DFT results

rhombohedral InSc<sub>2</sub>YN<sub>4</sub> in R3m, No. 160
functional: GGA-PBE
lattice constant a: 3.314 Å
lattice constant c: 31.98 Å
density: 5.728 g/cm³
mean distance to the nearest neighbour: 2.309 Å

orthorhombic Ti<sub>2</sub>CaPbO<sub>6</sub> in Cmcm, No. 63
functional: HSEsol
calculated band gap: 2.21 eV

half-Heusler BiCoZr, under biaxial strain of +4.5% in the (110) plane
functional: GGA-PBE
hole mass (harmonic mean over directions): 0.341 m_e
energy relative to the unstrained cell: 47.00 meV/atom
mean in-plane stress, positive in tension: 7.765 GPa

Li6CSe in P-6m2
functional: LDA
density of states within about 0.2 eV of the Fermi level: 0.101 states/eV per atom

trigonal barium antimonate (BaSb<sub>2</sub>O<sub>6</sub>) in P-31m, No. 162, under biaxial strain of -1.2% in the (11-20) plane
functional: GGA-PBEsol
static dielectric constant: 9.7

orthorhombic TaScBa<sub>2</sub>O<sub>6</sub> in Pmm2, No. 25, under uniaxial strain of +3% in the [100] direction, other dimensions fixed
functional: r²SCAN
mean distance to the nearest neighbour: 2.171 Å
shortest distance from Ba to its first shell of neighbours: 2.793 Å
longest distance from Ba to its first shell of neighbours: 3.091 Å

tetragonal ordered Mg<sub>0.5</sub>Zn<sub>0.5</sub>O in P4/mmm, No. 123
functional: GGA-PBEsol
mean electronic relative permittivity: 4.223

Ge2Si3C3Sn2 in R3m, +2% biaxial strain in the (0001) plane
functional: GGA-PBEsol
remark: doubtful: the k-mesh, or the interpolation on it, may be too coarse
density of states within about 0.2 eV of the Fermi level: 0.082 states/eV per atom

trigonal Ir<sub>3</sub>Ru<sub>4</sub> in P3m1, No. 156, at 6 GPa
functional: GGA-PBEsol
lattice constant a: 2.693 Å
lattice constant c: 29.97 Å
density: 17.31 g/cm³
mean distance to the nearest neighbour: 2.623 Å
shortest distance from Ru to its first shell of neighbours: 2.586 Å
longest distance from Ru to its first shell of neighbours: 2.693 Å

monoclinic ZrGeSiO<sub>6</sub> in P2, No. 3
functional: CHGNet 0.3.0 (machine-learned potential)
lowest optical phonon at the zone centre (negative if imaginary): -57.04 cm⁻¹

α-ferrous sulfate, [100] axis strained uniaxially by +1.2%
functional: MACE-MPA-0 (machine-learned potential)
energy relative to the unstrained cell: 0.496 meV/atom
uniaxial stress, positive in tension: 1.097 GPa

monoclinic tungsten diphosphide (WP<sub>2</sub>) in C2/m, No. 12, +1.5% [010]/[001] shear strain
functional: r²SCAN
calculated band gap: 0.00 eV
experiment: unstrained WP2 (Cmc21): band gap 0 eV (a metal, no gap)

orthorhombic VTi<sub>3</sub>O<sub>8</sub> in C222, No. 21, under uniaxial strain of -3% in the [100] direction, other dimensions fixed
functional: GGA-PBEsol
net magnetic moment: 0.08 μB/atom

InGa3TeSe3 in P3m1
functional: MACE-MPA-0+D3(BJ) (machine-learned potential)
remark: without LO-TO splitting
highest zone-center phonon frequency: 278 cm-1

Ga<sub>2</sub>SeTe<sub>2</sub>, freestanding sheet, constrained to the Sb<sub>2</sub>SeTe<sub>2</sub> lattice
functional: GGA-PBE
remark: doubtful
density of states within about 0.2 eV of the Fermi level: 0.679 states/eV per atom

monoclinic NiCoGeSi in P2<sub>1</sub>, No. 4, under biaxial strain of +0.8% in the (001) plane
functional: GGA-PBE
lattice constant a: 4.613 Å
lattice constant b: 4.591 Å
lattice constant c: 4.546 Å
density: 7.532 g/cm³
mean distance to the nearest neighbour: 2.375 Å
shortest distance from Ni to its first shell of neighbours: 2.364 Å